First-principles data

With SOGGA, we obtain for the (100) CrEuO4 surface (I41/amd, tetragonal) (3.6 Å slab) a largest single-site spin moment (m_max) of 6.410 μ_B.
Calculations on the (001) surface of Gd2ZrO5 (Cmcm) (5.4 Å film) with HSE06 yield a largest single-site spin moment (m_max) of 6.867 μ_B.
Calculations on Ba3Fe2O9Zr (P-3m1, trigonal) with GAM yield a largest single-site spin moment (m_max) of 3.394 μ_B.
Calculations on a sheet of VOBr2 (Immm) (3 layers) with r2SCAN+rVV10 yield a largest single-site spin moment (m_max) of 0.905 μ_B.
Calculations on CaCrH6Na (F-43m, cubic) with rVV10+SOC yield a largest single-site spin moment (m_max) of 2.742 μ_B and a magnitude of the largest atomic orbital magnetic moment of 0.013 μ_B.
Calculations on the (11-20) BaIrO6Pd surface (P312, trigonal) (5.2 Å slab) with HSE06 yield a largest single-site spin moment (m_max) of 0.541 μ_B.
Calculations on a (001) film of RbTiSe2 (about 8 Å thick (on the ordered crystal's own axes), with S for the outermost Se) with LDA yield a largest single-site spin moment (m_max) of 0.674 μ_B.
Calculations on a sheet of FePbO3 (R-3) (2 layers) with TASK yield a largest single-site spin moment (m_max) of 4.139 μ_B.
With DD-RSH-CAM, we obtain for V substituting for Ge in half-Heusler TiPtGe (F-43m) (25% V) a largest single-site spin moment (m_max) of 2.242 μ_B.
Calculations on the (001) CsMoO3 surface (P21/m, monoclinic) (14.2 Å slab) with r2SCAN yield a largest single-site spin moment (m_max) of 0.904 μ_B.
With r2SCAN+D3(BJ)-ATM, we obtain for a neutral vanadium-on-copper antisite (2-fold site) in vesignieite (BaCu3H2O10V2) (C2/m, monoclinic) (calculated in a cell of 36 atoms) (remark: not the ground state; doubtful: differences from other cells or methods may come from unequal k-meshes, smearings or other settings) a largest single-site spin moment (m_max) of 1.571 μ_B.
Calculations on Ba2LaRuO6 (Fm-3m) with PBEsol (remark: not the ground state) yield a largest single-site spin moment (m_max) of 1.647 μ_B. When Ba2LaRuO6 (P-1) is measured, the ordered moment is 1.96 μB (powder, for Ru, neutron diffraction).
With HSE06, we obtain for HoAsO4 (I41/amd) a largest single-site spin moment (m_max) of 3.938 μ_B.
Calculations on Pt_Ni (next to 6 Cu and 6 Ni) in Al2Cu3Ni (P3m1, trigonal) (with 25% platinum) with HSE06 (remark: doubtful) yield a largest single-site spin moment (m_max) of 1.185 μ_B.
Calculations on Br_O (site 2 of 5) in Li4MoO5 (P-1, triclinic) (site fraction 1/20) with BEEF-vdW (remark: doubtful: differences from other cells or methods may come from unequal k-meshes, smearings or other settings) yield a largest single-site spin moment (m_max) of 0.765 μ_B.
Calculations on LiFeSi2O6 (C2/c) with PBEsol (remark: not the ground state) yield a largest single-site spin moment (m_max) of 3.885 μ_B.
Calculations on the (100) orthorhombic CrGdO3 surface (11.0 Å slab) with PBEsol (remark: not the ground state) yield a largest single-site spin moment (m_max) of 6.889 μ_B.
Calculations on F6MnNaRb2 (I4/mmm, tetragonal) with N12 yield a largest single-site spin moment (m_max) of 3.575 μ_B.
With r2SCAN, we obtain for BrCl5MnRb2 (I4mm, tetragonal) a largest single-site spin moment (m_max) of 3.106 μ_B.
Calculations on Pt2SSe5V (Cm, monoclinic) with HSE06+D3(BJ) yield a largest single-site spin moment (m_max) of 1.268 μ_B.
With HSE06, we obtain for Ca2FeO8PtSr2 (Amm2, orthorhombic) a largest single-site spin moment (m_max) of 3.566 μ_B.
With HSE06, we obtain for Br3FrMn (P63/mmc, hexagonal) (remark: not the ground state) a largest single-site spin moment (m_max) of 4.621 μ_B.
Calculations on neutral v_Mo in Mo2NbS8Ti (Imm2, orthorhombic) (calculated in a cell of 24 atoms) with rVV10 yield a largest single-site spin moment (m_max) of 0.379 μ_B.
Calculations on Mn substituting for Fe (next to 4 Fe and 4 Si) in Fe3Si (Fm-3m) (16.7% Mn) with r2SCAN yield a largest single-site spin moment (m_max) of 3.000 μ_B.